We ran r²SCAN on OV2 in P21/c (no spin) and found that its density is 6.23 g/cc, its cohesive energy E_c is 5.45 eV/atom and its DOS at the Fermi level is 0.531 per eV per atom.
We ran r²SCAN on Mg2N9Zr6 in C2 and found that its formation energy from the elements is -1.70 eV/atom.
When the (010) surface plane of LiO4SiTi in Pnma is calculated with r²SCAN, the γ_surf is 1.04 J m-2.
When barium iron arsenide (BaFe2As2) in I4/mmm is calculated with r²SCAN, the V/N is 21.5 Å³/atom. Experiment gives BaFe2As2 (I4/mmm) a volume of 20.43 Å³/atom (293 K, diffraction).